Q: What does DFT-r2SCAN give for substitutional Ir on the In site in In1 P1 (1 in 16)?
A: The lattice constant a is 5.869 Å, the mean distance between the dopant and its 4 nearest neighbours is 2.289 Å and the change in average atomic volume is -1.797 %.

Q: What does DFT-r2SCAN give for substitutional Hf on the Ag site in cubic Ag1 B1 C4 N4 [P-43m, no. 215] (1 in 4)?
A: The lattice constant a is 5.701 Å, the mean distance between the dopant and its 4 nearest neighbours is 2.072 Å and the change in average atomic volume is -2.205 %.

Q: What does DFT-r2SCAN give for tetragonal Bi1 La6 Sn1 [P4/mmm, no. 123]?
A: The lattice constant a is 5.054 Å and the cell length c is 10.12 Å.

Q: What does DFT-r2SCAN give for substitutional Ag on the Si site in wurtzstannite Cu2ZnSiSe4 (1 in 4)?
A: The lattice constant a is 7.816 Å, the b is 6.775 Å, the cell length c is 6.492 Å, the mean distance between the dopant and its 4 nearest neighbours is 2.544 Å and the change in average atomic volume is 1.693 %.

Task: estimate the DFT-r2SCAN result for orthorhombic Nb1 W3 [Immm, no. 71].
Answer: lattice constant a 4.516 Å, b 4.521 Å, cell length c 6.391 Å, D_calc 16.40 g cm⁻³, mean NN distance 2.766 Å and average nearest-neighbor distance around Nb (CN = 8) 2.767 Å

Q: What does DFT-r2SCAN give for monoclinic Cu1 In1 Mg4 [C2/c, no. 15]?
A: The lattice constant a is 7.991 Å, the b is 12.42 Å, the cell length c is 5.310 Å, the D_calc is 3.684 g cm⁻³, the mean NN distance is 2.725 Å and the ∠(a, c) of the conventional cell is 109.4 deg.

Task: estimate the DFT-r2SCAN result for trigonal Ga2 La2 Ni1 Pd3 [P3m1, no. 156].
Answer: lattice constant a 4.369 Å and cell length c 9.708 Å

Q: What does DFT-HSE06 give for substitutional Ru on the Sn site in K2NiF4-type Ba2SnO4 (1 in 5)?
A: The lattice constant a is 4.139 Å, the cell length c is 13.20 Å, the mean distance between the dopant and its 6 nearest neighbours is 2.015 Å and the change in average atomic volume is -1.086 %.

Task: estimate the DFT-HSE06 result for tetragonal CaTiO3 [I4/mcm].
Answer: lattice constant a 5.362 Å, cell length c 7.754 Å, D_calc 4.051 g cm⁻³, mean NN distance 2.039 Å and average nearest-neighbor distance around Ti (CN = 6) 1.941 Å
Experimentally, it has a = 5.498, c = 7.783 Å (298 K, diffraction). Experimentally, CaTiO3 (monoclinic) has a density of 4.02 g/cm³.

Task: estimate the DFT-r2SCAN result for orthorhombic N1 Nb3 [Pnma, no. 62].
Answer: lattice constant a 5.519 Å, b 8.015 Å and cell length c 5.470 Å

Task: estimate the DFT-r2SCAN result for substitutional Ta on the W site in ω-WB2 (1 in 16).
Answer: lattice constant a 3.013 Å, cell length c 13.99 Å, mean distance between the dopant and its 10 nearest neighbours 2.357 Å and change in average atomic volume 0.342 %

Q: What does DFT-r2SCAN give for orthorhombic Ag12 Sb3 Sn1 [Fmm2, no. 42] (remark: doubtful: the k-mesh, or the interpolation on it, may be too coarse)?
A: The lattice constant a is 9.648 Å, the b is 12.13 Å and the cell length c is 10.55 Å.